Within GGA-PBEsol, PtVTa$_{5}$Sb [Pmm2] is found to have a volume of 17.0 Å³ per atom.
Cd$_{4}$Se$_{3}$Te [Cm] was studied in Stillinger-Weber (force field), where its volume equals 29.2 Å³ per atom.
cubic BAs [F-43m] was studied in r²SCAN, where its volume equals 13.7 Å³ per atom. Experimentally, it has a volume of 13.63 Å³/atom (diffraction).
Ag$_{2}$RaSiTe$_{4}$ [I222] was studied in GGA-PBEsol, where its volume equals 31.7 Å³ per atom.
Within r²SCAN, Pb$_{2}$SeTe [Imma] is found to have a volume of 32.2 Å³ per atom.
Within PET-MAD-S 1.6 (machine-learned potential), BaZrAs2 [P63/mmc] (-0.5% biaxial strain in the (10-10) plane) is found to have a volume of 26.7 Å³ per atom.
Within PET-MAD-S 1.6 (machine-learned potential), Al$_{3}$Ta$_{5}$ [I4/mcm] is found to have a volume of 16.9 Å³ per atom.
Within WC, anti-ReO3-type Na$_{3}$N is found to have a volume of 26.1 Å³ per atom. Experiment gives it a volume of 26.37 Å³/atom (293 K, diffraction).